Simulation summary

CdPbO2 (cadmium lead oxide) (P21/m)
functional: PBE+D3(BJ)
mean electron effective mass: 0.36 m_e

SrTiO3 (Pnma), on the lattice of SrHfO3
functional: RPBE
mean electron effective mass: 0.63 m_e
lab value: SrTiO3 (Pm-3m): electron mass = 1.5 mₑ (a cyclotron mass, at a low temperature, by quantum oscillations, on electron-doped single crystals)

YInO3 (R32)
functional: DFT-LDA
mean electron effective mass: 0.32 m_e

Tl2SnCl6 (Fm-3m), +1.6% biaxial strain in the (110) plane
functional: r2SCAN meta-GGA
mean electron effective mass: 0.50 m_e

HfZrTi2O8 (C2/m), +1% biaxial strain in the (100) plane, other dimensions held
functional: LAK
mean electron effective mass: 1.05 m_e

ordered In0.5Ga0.5S, 2D slab, under an in-plane biaxial strain of -1%
functional: r2SCAN meta-GGA
mean electron effective mass: 0.24 m_e

In3GaAlAs5 (indium gallium aluminum arsenide) (R3m), cell parameters taken from In3GaAlP5
functional: DFT (PBEsol)
mean electron effective mass: 0.05 m_e

beta-quartz O2Si
functional: TPSS
mean electron effective mass: 0.51 m_e
lab value: O2Si (amorphous): electron mass = 0.5 m_e (film, tunnelling effective mass, thermally grown thin oxide, Fowler-Nordheim tunnelling)

CdSSeZn (P3m1), cell parameters taken from MgZnSSe
functional: DFT (PBEsol)
mean electron effective mass: 0.11 m_e

gamma-SnF2 (P41212), +3% uniaxial strain along [001]
functional: DFT-LDA
mean electron effective mass: 0.64 m_e

LaBiLu2O6 (lanthanum bismuth lutetium oxide) (P-3m1)
functional: DFT (PBE)
mean electron effective mass: 0.52 m_e

Ba2ZrSnO6 (barium zirconium tin oxide) (P4/mmm)
functional: DFT (PBE)
mean electron effective mass: 0.28 m_e

ordered HfS0.5Se1.5 (Cm)
functional: DFT (PBE)
remark: doubtful
mean electron effective mass: 0.45 m_e

Cs2NaAuCl6 (cesium sodium gold chloride) (I4/mmm), pressure: 3 GPa
functional: DFT (PBE)
mean electron effective mass: 1.07 m_e

YScInN3 (yttrium scandium indium nitride) (I4mm), biaxially strained by -1% in the (100) plane
functional: DFT (PBEsol)
remark: doubtful
mean electron effective mass: 0.27 m_e

10H-SZn, biaxially strained by +0.5% in the (0001) plane
functional: DFT (PBEsol)
mean electron effective mass: 0.17 m_e
lab value: unstrained SZn (hexagonal (C6v)): electron mass = 0.28 m_e (single crystal)

θ-Al2O3 (C2/m), biaxially strained by -0.8% in the (001) plane
functional: DFT (PBEsol)
mean electron effective mass: 0.38 m_e

K3TaO8 (potassium tantalum oxide) (I-42m), +1.6% biaxial strain in (001), no Poisson relaxation
functional: SCAN
mean electron effective mass: 1.48 m_e

Mg5Zn2O7 (magnesium zinc oxide) (C2/m)
functional: r2SCAN meta-GGA
mean electron effective mass: 0.34 m_e

Ba3HfTi2O9 (P4/mmm), +2% uniaxial strain along [001]
functional: optB88-vdW
mean electron effective mass: 0.66 m_e

GeS2Se2Si (C2), C2 atomic arrangement with 50% mixed pairs
functional: DFT (PBE)
mean electron effective mass: 0.51 m_e

LaTaO4 (lanthanum tantalum oxide) (P4/mmm), cell parameters taken from LuTaO4
functional: LDA (VWN)
mean electron effective mass: 0.70 m_e

Ge2SbScTe5 (P3m1)
functional: rev-vdW-DF2
remark: doubtful
mean electron effective mass: 0.26 m_e

alumotantite (AlO4Ta), +1% biaxial strain in (001), no Poisson relaxation
functional: DFT-LDA
mean electron effective mass: 0.87 m_e

BGa4N6Y (P3m1)
functional: DFT-LDA
mean electron effective mass: 0.23 m_e

Y6TaNbO14 (yttrium tantalum niobium oxide) (C2/m), biaxially strained by +1.5% in the (010) plane
functional: DFT (PBE)
remark: doubtful
mean electron effective mass: 2.59 m_e

NaNbCl6 (sodium niobium chloride), 2D slab
functional: r2SCAN meta-GGA
mean electron effective mass: 2.11 m_e

LuAlO3 (lutetium aluminum oxide) (R3c)
functional: DFT-LDA
mean electron effective mass: 0.40 m_e

Pb2SSe, sheet
functional: DFT (PBEsol)
remark: doubtful
mean electron effective mass: 0.13 m_e

KF (Fm-3m), at 8 GPa
functional: optB88-vdW
mean electron effective mass: 0.50 m_e

GeHf2O6 (C222)
functional: DFT (PBE)
mean electron effective mass: 0.65 m_e

Al2BN4Y (Pm)
functional: DFT (PBE)
mean electron effective mass: 0.28 m_e